First-principles data

Crystal & Symmetry & Case & observed & Theory & Remark & Mean atomic volume [A^3/atom] \\
\hline
MgSnO2 & Imma & at 4 GPa & - & PET-MAD-S 1.6+D3(BJ) (machine-learned potential) & - & 14.8 \\
tetragonal ordered Cd$_{0.5}$Zn$_{0.5}$Se & P$\bar{4}$m2, No. 115 & +2% biaxial strain parallel to (001) & - & r²SCAN & - & 26.0 \\
cubic BaTiO3 & Pm-3m & -3% uniaxial strain along [111] & unstrained BaTiO3 (Pm-3m): volume 12.86 Å³/atom (diffraction) & rigid-ion Morse (force field) & - & 12.6 \\
hexagonal PtMoS$_2$Te$_2$ & P$\bar{6}$m2, No. 187 & - & - & LDA & - & 20.6 \\
monoclinic SbGaAl$_2$N$_4$ & Pm, No. 6 & - & - & MACE-MPA-0 (machine-learned potential) & - & 13.0 \\
2H-MoSSe & P63mc & - & - & PBE+D3(BJ) & - & 18.4 \\
zinc blende AlAs & - & - & volume 22.67 Å³/atom (diffraction) & r²SCAN & - & 22.9 \\
tetragonal CuSnO$_2$ & P4mm, No. 99 & - & - & vdW-DF-cx & doubtful: it relaxed to a cell whose proportions differ from the given one's by over 8% & 14.6 \\
tetragonal LaPtNiSi$_2$ & I4mm, No. 107 & - & - & GGA-PBEsol & - & 17.0 \\
tetragonal Co$_2$NiSi$_6$ & I4/mmm, No. 139 & uniaxial strain ε = -2% along [110] & - & GGA-PBE & - & 12.9 \\
cubic LiY$_2$Pt & Fm$\bar{3}$m, No. 225 & - & - & SevenNet-0 (machine-learned potential) & - & 22.0 \\
tetragonal ordered Ba$_{0.5}$Ca$_{0.5}$ZrO$_3$ & P4/mmm, No. 123 & at p = 3 GPa & - & rigid-ion Morse (force field) & - & 14.2 \\
simple cubic Bi & Pm$\bar{3}$m, No. 221 & - & Bi (R-3m): volume 35.38 Å³/atom (diffraction) & SevenNet-0 (machine-learned potential) & - & 35.3 \\
gamma-CsPbI$_3$ & - & - & volume 47.46 Å³/atom (295 K, diffraction) & GGA-PBE & - & 48.6 \\
A15 Ti3Ir & Pm-3n & -1% biaxial strain in the (111) plane & unstrained Ti3Ir (Pm-3n): volume 15.71 Å³/atom (diffraction) & r²SCAN & - & 15.6 \\
tetragonal Pb$_3$Zr$_2$SnO$_9$ & P4/mmm, No. 123 & at p = 3 GPa & - & LDA & - & 13.5 \\